Computed values

| Crystal | Symmetry | System | Method | Theoretical band gap [eV] | expt. |
|---|---|---|---|---|---|
| Ag₃Ga | Pm3̄m | +1.6% biaxial strain parallel to (111) | DFT (PBEsol) | 0.00 | - |
| Sr₂CuInO₃Se | P4/nmm | - | hybrid DFT (HSE06) | 1.61 | band gap = 1.88 eV (powder, diffuse reflectance) |
| WTa3C4 | Amm2 | - | hybrid DFT (HSE06) | 0.00 | - |
| In₂AlGaN₃As | Cm | - | DFT-LDA | 0.00 | - |
| Ca₂AlGaO₅ | Cm | - | MN15 | 6.46 | - |
| RbLiWO₄ | I4̄ | - | DFT (PBEsol) | 4.97 | - |
| Sn₃ZnSe₄ | Amm2 | lattice fixed to that of Cd₃ZnSe₄ | r2SCAN+SOC | 0.00 | - |
| TaTe | P6̄m2 | - | DFT (r2SCAN) | 0.00 | - |